SnSSe (space group Cm, #8) / r2SCAN+rVV10 / directionally averaged hole effective mass (harmonic mean) 0.446 m_e
SnPb3O4 (space group I4mm, #107), 2D sheet, 2L / rVV10 / calculated Eg (direct) 1.521 eV
Td-WTe2 / rev-vdW-DF2 / mean atomic volume 26.0 Å³ per atom
Ni2GeSi (space group Pmc21, #26), (010) surface plane, 16.9 Å thick / DFT-r2SCAN (remark: doubtful: it includes the strain energy of another functional's geometry) / surface formation energy 2.17 J m-2
MgBi2O6 (space group P42/mnm, #136), (100) surface plane, 9.7 Å thick / DFT-r2SCAN / ionization potential (IP) 8.17 eV
zircon-type ScPO4 (space group I41/amd, #141), (110) surface plane, 4.7 Å thick / DFT-PBEsol / calculated Eg (direct) 4.247 eV
SnPbSTe (space group Cm, #8), (010) surface plane, 6.6 Å thick / DFT-HSE06 / calculated electronic band gap 0.80 eV
In2Ga2AlAs5 (space group R3m, #160), (11-20) surface plane, 4.1 Å thick / DFT-PBEsol / calculated Eg (direct) 1.731 eV
rutile TiO2 (space group P42/mnm, #136), (001) surface plane, 8.8 Å thick / DFT-r2SCAN (remark: doubtful: it includes the strain energy of another functional's geometry) / surface formation energy 1.41 J m-2 [experiment: TiO2 (rutile, P42/mnm): mean surface energy = 2.2 J/m² (surface enthalpy)]
KSbSe2 (space group P2/c), Bi substituting for Se (site 2 of 2), 1 in 16 / DFT (LDA) (remark: doubtful: it includes the strain energy of another functional's geometry) / substitution energy E_sub 2.06 eV
AgAl (space group R-3m, #166), neutral Ag vacancy, Al-rich limit, 32-atom supercell / DFT-PBE / defect formation enthalpy ΔHf 0.52 eV
Sn7Si (space group P-43m, #215) / DFT-PBE / crystallographic density Dx 5.183 g/cm3 / mean nearest-neighbor separation 2.753 Å / length of lattice vector a 6.505 Å / average distance between Si and its 4 nearest neighbours 2.688 Å / average distance between Sn and its 4 nearest neighbours 2.837 Å
SnSi5C6 (space group P3m1, #156), neutral C vacancy (site 3 of 6), supercell of 36 atoms / PBE+D3(BJ) (remark: doubtful) / total magnetization of the cell 0.395 Bohr magnetons / highest spin magnetic moment among all atomic sites 0.100 Bohr magnetons
Au4NI (space group I-4m2, #119), (100) surface plane, 14.4 Å thick / DFT-r2SCAN / mean nearest-neighbor separation 2.205 Å / film thickness measured between the outermost atomic centers 13.73 Å / shortest interatomic distance 2.023 Å
Ga3AlAs3Sb (space group Cm, #8), (010) surface plane, 6.1 Å thick / DFT-PBEsol / surface formation energy 0.69 J m-2
Ga2AsP (space group Cm), (010) surface, 17.6 Å film / HSE06@PBE / calculated electronic band gap 1.81 eV [experiment: bulk Ga2AsP (alloy, F-43m): band gap = 2.0 eV (300 K)]
β-InSe, As replacing Se, 1/16 substitution / PBE+D3 (remark: doubtful) / total magnetization of the cell 0.002 Bohr magnetons / highest spin magnetic moment among all atomic sites 0.000 Bohr magnetons
CdCl2-type MnCl2 / DFT-HSE06 (remark: not the ground state; doubtful: the step to a band edge, which was taken from another method's bands, may not hold here) / calculated electronic band gap 4.48 eV
PdNb2S6, 2D sheet / DFT-PBEsol (remark: doubtful) / electron work function 5.67 eV
HfTiN2 (space group P-3m1), (10-10) surface, 10.5 Å film / DFT (LDA) (remark: doubtful: it includes the strain energy of another functional's geometry) / surface formation energy 2.09 J m-2
BiSbS3, 2D sheet / DFT-PBEsol / EA 5.22 eV
Al4Se3S (space group P3m1, #156), neutral Al vacancy (site 2 of 4), supercell of 32 atoms / r2SCAN+rVV10 (remark: doubtful: the moment doesn't fit the electron count, so bands are partly filled on this k-mesh) / total magnetization of the cell 0.556 Bohr magnetons / highest spin magnetic moment among all atomic sites 0.037 Bohr magnetons
TiPdSi2 (space group Pmn21, #31), (100) surface plane, 7.8 Å thick / DFT-PBE (remark: doubtful: it includes the strain energy of another functional's geometry) / surface formation energy 1.16 J m-2
Cu2Sb-type MnAlGe (space group P4/nmm, #129), neutral Al antisite on the Mn site, 24-atom simulation cell, with respect to the elemental phases / DFT-PBEsol / defect formation enthalpy ΔHf 0.90 eV